Calculated properties

Task: estimate the r2SCAN+D3(BJ) result for TiZrSnS₆ [Cm] ((001) in-plane biaxial strain of +1.6%, no out-of-plane cell relaxation).
Answer: elastic strain energy 3.624 meV/atom and mean in-plane stress (negative in compression) 1.592 GPa

Q: What does revTPSS give for In3Al2GaSb6 [P31m] (+0.75% biaxial strain in the (0001) plane)?
A: The calculated E_g (direct) is 0.231 eV.

Task: estimate the r2SCAN result for MgBeSe₂ [P4̄m2] (remark: doubtful: the cell and its end members may not have kept one structure).
Answer: energy of mixing ΔE_mix (reference states: MgSe and BeSe, both in space group F4̄3m) 75.11 meV/atom

Task: estimate the LDA result for iridium monoboride [P4/nmm].
Answer: density of states within about 0.2 eV of the Fermi energy 0.326 states/eV per atom and average v_F 5.289 10⁵ m/s

Task: estimate the HSE06 result for HfIr2 [Cmmm] (remark: without LO-TO splitting).
Answer: maximum zone-center phonon frequency (no LO-TO splitting) 190 cm^-1

Task: estimate the PBEsol result for CuGa₃Bi₂Se₂ [P4̄m2].
Answer: K_0 52 GPa

As measured, Na2TeO4 (Pbcn) has a volume of 13.22 Å³/atom (diffraction).
Task: estimate the HSE06 result for sodium tellurate [I4/mmm].
Answer: volume 12.9 Å³/atom

Q: What does PBEsol give for Cs₃RbAg₂Bi₂ [Pm]?
A: The conduction-band effective mass is 0.19 m0.

Q: What does MACE-MPA-0 (machine-learned potential) give for ZrTa₂NbSi₂ [Cm]?
A: The enthalpy of formation is -0.62 eV/atom.

Q: What does PBEsol give for Ca2N2H [C2/c] (on the lattice of Ba2N2H) (remark: without LO-TO splitting)?
A: The maximum zone-center phonon frequency (no LO-TO splitting) is 1211 cm^-1.

Task: estimate the SG4 result for Ta₂Nb₂Pt [Cm].
Answer: density of states within about 0.4 eV of the Fermi energy 0.851 states/eV per atom and energy of mixing ΔE_mix (reference states: Nb₄Pt and Ta₄Pt, both in space group C2/m) -1.021 meV/atom

Task: estimate the HSE06 result for BePb2Zn2Te5 [R3m].
Answer: volume 33.3 Å³/atom

Task: estimate the HSE12 result for AgPt [P4/nmm] (keeping the RuPt lattice).
Answer: lowest zone-center optical phonon frequency (negative if imaginary) 108.0 cm^-1

Task: estimate the PBEsol result for Y₂RuSi [Amm2].
Answer: volume 21.2 Å³/atom

Experimentally, MgGeN2 (Pna21) has a band gap of 4.28 eV (film, optical transmittance).
Q: What does GW (G0W0@PBE) give for magnesium germanium nitride [R3̄m]?
A: The calculated E_g (direct) is 4.144 eV.

Q: What does rVV10 give for GaSb₃Se₃Te₃ [Pm]?
A: The enthalpy of formation is -0.18 eV/atom.

Q: What does HISS give for ScCuAl₂ [P4/mmm]?
A: The density of states within about 0.2 eV of the Fermi energy is 0.409 states/eV per atom, the average v_F is 7.277 10⁵ m/s, the Voigt–Reuss–Hill shear modulus is 67.21 GPa, the aggregate Young's modulus Y (VRH) is 162.6 GPa, the elastic modulus C11 is 162.5 GPa and the elastic modulus C12 is 58.14 GPa.

Task: estimate the PET-MAD-S 1.6 (machine-learned potential) result for K₂MgSiTe₄ [I4̄].
Answer: lowest zone-center optical phonon frequency (negative if imaginary) 32.94 cm^-1

Q: What does MACE-MPA-0 (machine-learned potential) give for Zr3O2S [P63/mmc]?
A: The enthalpy of formation is -2.09 eV/atom.

Experimentally, Fe3Ge (P63/mmc) has a volume of 12.21 Å³/atom (diffraction).
Q: What does r2SCAN+rVV10 give for Fe₃Ge [Fm3̄m]?
A: The volume is 11.8 Å³/atom.

Q: What does r2SCAN give for Ga₇P₄As₂Sb [R3m]?
A: The lowest zone-center optical phonon frequency (negative if imaginary) is 37.09 cm^-1, the isotropic average of the lattice thermal conductivity tensor at 300 K is 22.96 W/m·K, the phonon thermal conductivity perpendicular to the c-axis at 300 K is 27.40 W/m·K, the c-axis component of the lattice thermal conductivity tensor at 300 K is 14.09 W/m·K and the directionally averaged lattice thermal conductivity at 300 K without isotope scattering is 23.66 W/m·K.

Q: What does HSE06 give for Mg₂HgSeTe₂ [P1]?
A: The calculated band gap is 1.86 eV.

Q: What does PBEsol give for BiSbO₃ [Pna2₁]?
A: The calculated E_g (direct) is 2.216 eV.

Q: What does EAM (force field) give for ruthenium (under uniaxial strain of +2% in the [11̄00] direction, other dimensions fixed)?
A: The elastic strain energy is 6.717 meV/atom and the uniaxial normal stress (compression negative) is 7.072 GPa.

Task: estimate the PBEsol result for HfZrSn [I4mm].
Answer: enthalpy of formation -0.43 eV/atom

Q: What does r2SCAN+rVV10 give for CuSi [Immm]?
A: The calculated band gap is 0.00 eV.

Q: What does HSE06 give for V₂Cr₃ [I4/mmm]?
A: The lowest zone-center optical phonon frequency (negative if imaginary) is 82.50 cm^-1.

Task: estimate the PET-OMat-S+D3(BJ) (machine-learned potential) result for CsTl2NbTe4 [I-42m].
Answer: enthalpy of formation -0.43 eV/atom

Q: What does r2SCAN+SOC give for TiPt₂Ga [P6₃/mmc]?
A: The enthalpy of formation is -0.89 eV/atom.

Task: estimate the MS2 result for rock-salt hafnium carbide [Fm3̄m].
Answer: volume 12.4 Å³/atom

Q: What does HSE06 give for CrMo4 [R-3m]?
A: The elastic modulus C33 is 436.1 GPa, the elastic modulus C44 is 156.2 GPa, the Poisson's ratio ν_H in the Hill approximation is 0.292, the polycrystalline longitudinal sound velocity is 6.864 km s⁻¹, the transverse elastic wave velocity in the polycrystal is 3.718 km s⁻¹ and the θ_D from the mean sound velocity is 504.9 K.

Q: What does PBEsol give for Cu₂CdO₄ [I4₁/amd]?
A: The elastic modulus C11 is 175.4 GPa, the elastic modulus C12 is 38.44 GPa, the elastic modulus C13 is 36.05 GPa, the elastic modulus C33 is 58.84 GPa and the elastic modulus C44 is 17.19 GPa.